- H3PO4 (space group P2_1/c): r2SCAN+rVV10 centroid of the H-projected phonon DOS 1581 cm⁻¹, centroid of the P-projected phonon DOS 629 cm⁻¹, centroid of the O-projected phonon DOS 505 cm⁻¹
- SrLaNiO4 (space group Cmcm): r2SCAN+U first moment of the normalized phonon density of states 273 cm⁻¹, Debye temperature θD from the average phonon frequency 523 K, width of the largest phonon bandgap 0 cm⁻¹, ZPE 50.7 meV atom⁻¹, cv at 298 K 0.425 J/g·K [experimental value: SrLaNiO4 (tetragonal K2NiF4 type, I4/mmm): Debye temperature = 405 K (ceramic, calorimetric, low-temperature specific heat below 16 K)]
- elpasolite FeKCs2F6: r2SCAN+U centroid of the Cs-projected phonon DOS 62 cm⁻¹, centroid of the K-projected phonon DOS 158 cm⁻¹, centroid of the Fe-projected phonon DOS 280 cm⁻¹, centroid of the F-projected phonon DOS 241 cm⁻¹
- InCuPr (space group P-62m): r2SCAN centroid of the Pr-projected phonon DOS 95 cm⁻¹, centroid of the Cu-projected phonon DOS 118 cm⁻¹, centroid of the In-projected phonon DOS 105 cm⁻¹